Computed values

* rhombohedral Mn2O8Sr3 in No. 166: DFT-r2SCAN unit-cell edge length a 5.528 Å, cell length c 20.29 Å, ρ_calc 4.645 g/cm3, nearest-neighbor distance averaged over all atoms 1.871 Å
* monoclinic Fe2GeS2Se in No. 7, -2.4% uniaxial strain along [001], other dimensions held: DFT-PBEsol E(ε) − E(0) 8.530 meV/atom, uniaxial stress (tension positive) -8.170 GPa
* alpha-O3W in No. 130, +1.5% uniaxial strain along [110]: DFT-PBEsol volume 13.9 Å^3/atom; vs measured: unstrained O3W (P4/ncc): volume = 13.74 Å³/atom (diffraction)
* cubic ordered In0.75Al0.25P in No. 215, +2.4% biaxial strain in the (001) plane, other dimensions held: PBE0@PBE calculated direct gap E_g,dir 2.134 eV; vs measured: In0.75Al0.25P (alloy, P63mc): band gap = 2.05 eV (nanostructure, 300 K, cathodoluminescence)
* rhombohedral CuSbTe2 in No. 160, at 6 GPa: DFT (LDA) calculated band gap E_g 0.00 eV
* trigonal O5Sb2Sn2 in No. 164: rev-vdW-DF2 formation enthalpy -1.04 eV per atom
* NaHg2NiF7 in Imma: PBE+U unit-cell edge length a 7.520 Å, cell parameter along the b axis 7.744 Å, cell length c 11.32 Å
* orthorhombic AlLiNb2O6 in No. 25, at 4 GPa: DFT-PBEsol D(E) averaged from about 0.2 eV below to about 0.2 eV above E_F 0.410 states/eV per atom
* monoclinic MgO3Si in No. 12, +0.75% uniaxial strain along [010]: DFT-PBE distance from oxygen to the furthest atom in its first coordination sphere 1.720 Å, average transverse strain -0.219 %
* orthorhombic ordered Sn0.25Si0.75O2 in No. 47, +1% biaxial strain in the (001) plane: rigid-ion Morse (force field) E(ε) − E(0) 3.853 meV/atom, mean biaxial stress (tension positive) 6.568 GPa
* orthorhombic O2Ti in No. 20: DFT-PBEsol volume 24.3 Å^3/atom; vs measured: O2Ti (P42/mnm): volume = 10.38 Å³/atom (diffraction)
* trigonal ordered Mg0.5Zn0.5O in No. 156, +3% biaxial strain in the (0001) plane: PET-MAD-S 1.6 (machine-learned potential) volume 11.9 Å^3/atom
* rutile WO2 in P42/mnm: DFT-PBEsol volume 11.0 Å^3/atom; vs measured: WO2 (P21/c): volume = 11.09 Å³/atom (diffraction)
* rhombohedral AlCoTi2 in No. 160: DFT-PBE product of resistivity and electron mean free path, averaged over directions 13.80 10⁻¹⁶ Ω m², in-plane ρ_0 × λ (⊥ c) 12.09 10⁻¹⁶ Ω m², ρ_0 × λ (∥ c) 19.22 10⁻¹⁶ Ω m²
* tetragonal S2Zr in No. 137: GFN1-xTB (tight binding) relative energy vs. the P21/c polymorph 50.01 meV/atom
* SnSi5C6 in P3m1: PET-OMat-S (machine-learned potential) formation enthalpy 0.01 eV per atom
* rhombohedral Ga2NP in No. 160, at 6 GPa: BLYP D(E) averaged from about 0.2 eV below to about 0.2 eV above E_F 0.073 states/eV per atom
* tetragonal ordered Cs0.5K0.5F in No. 123: DFT-PBEsol conduction-band effective mass 0.48 mₑ
* hexagonal B2Fe in No. 191, -1.2% uniaxial strain along [0001]: DFT-PBEsol unit-cell edge length a 3.044 Å, cell length c 2.625 Å, ρ_calc 6.109 g/cm3, nearest-neighbor distance averaged over all atoms 1.903 Å, minimum first-shell coordination distance d_min of B 1.757 Å, distance from boron to the furthest atom in its first coordination sphere 1.757 Å; vs measured: unstrained B2Fe (P6/mmm): a = 3.045, c = 3.035 Å (diffraction)
* ordered Hf0.5Zr0.5Se2, nanosheet, +3% biaxial strain in its plane: optB88-vdW (remark: without LO-TO splitting) highest Γ-point phonon frequency 230 cm-1
* orthorhombic CNb2 in No. 62, +2.25% biaxial strain in the (001) plane, other dimensions held: PET-OMAD-S (machine-learned potential) E(ε) − E(0) 19.75 meV/atom, mean biaxial stress (tension positive) 9.846 GPa
* hexagonal BN in No. 187, +1% biaxial strain in the (0001) plane: DFT (LDA) (remark: without LO-TO splitting) highest Γ-point phonon frequency 1342 cm-1; vs measured: unstrained BN (hexagonal layered (h-BN), P63/mmc): highest zone-centre phonon = 1365 cm⁻¹ (powder, Raman spectroscopy)
* CaZn2P2 in P-3m1, +2% biaxial strain in the (0001) plane: PBEsol0 calculated direct gap E_g,dir 2.003 eV
* monoclinic As2B4GaN3 in No. 8: rev-vdW-DF2 volume 13.5 Å^3/atom
* Ta2O5 in Cmmm, +3% uniaxial strain along [100], other dimensions held: DFT-PBE lowest zone-centre optic mode frequency (negative when imaginary) -88.60 cm-1
* trigonal Mg3SSeTe in No. 156: revPBE+D3(BJ) (remark: doubtful: it includes the strain energy of another functional's geometry) formation enthalpy -1.13 eV per atom
* HfTiCSi in R3m, +1.5% biaxial strain in the (0001) plane: DFT-r2SCAN D(E) averaged from about 0.2 eV below to about 0.2 eV above E_F 0.418 states/eV per atom, avg. Fermi velocity v_F 4.875 10⁵ m/s, E(ε) − E(0) 4.406 meV/atom, mean biaxial stress (tension positive) 3.481 GPa
* rhombohedral C in No. 166, -1% biaxial strain in the (0001) plane: DFT (LDA) (remark: without LO-TO splitting) highest Γ-point phonon frequency 1669 cm-1; vs measured: unstrained C (diamond, Fd-3m): highest zone-centre phonon = 1331 cm⁻¹ (Raman)
* LaYCr2O6 in R3, -1% uniaxial strain along [0001]: DFT-PBE net magnetization 0.00 Bohr magnetons per atom
* orthorhombic TiW5 in No. 65: DFT-PBEsol calculated band gap E_g 0.00 eV
* trigonal BrNZn2 in No. 156: PBE+rVV10L volume 18.2 Å^3/atom
* triclinic GeInO7ScSi in No. 1: DFT-PBEsol unit-cell edge length a 4.829 Å, cell parameter along the b axis 5.437 Å, cell length c 5.442 Å, ρ_calc 4.607 g/cm3, nearest-neighbor distance averaged over all atoms 1.757 Å, minimum first-shell coordination distance d_min of In 2.081 Å